Benchmark for Sr2ZnTeO6 (C2/m)

### Static dielectric constant
| source | value | notes |
|---|---|---|
| GGA-PBEsol | 18.49 | calculated |
| r²SCAN | 16.9 | calculated |
| r²SCAN+D4 | 16.36 | calculated |
| measured | 14.1 | powder |

### Band gap
| source | value | notes |
|---|---|---|
| r²SCAN+D4 | 2.48 eV | calculated |
| HISS | 4.42 eV | calculated |
| PBE0@PBE | 3.95 eV | calculated |
| r²SCAN | 2.42 eV | calculated |
| GGA-PBEsol | 1.68 eV | calculated |
| PBE+D3 | 1.53 eV | calculated |
| G0W0 with spin-orbit coupling | 4.11 eV | calculated |
| GGA-PBE | 1.53 eV | calculated |
| SG4 | 1.73 eV | calculated |
| BLYP | 1.73 eV | calculated |
| HSE06@PBE | 3.22 eV | calculated |
| GW (G0W0 from r²SCAN) | 4.11 eV | calculated |
| HSE | 3.51 eV | calculated |
| DD-r²SCANH with spin-orbit coupling | 4.69 eV | calculated |
| measured | 4.14 eV | powder, 298 K, diffuse reflectance |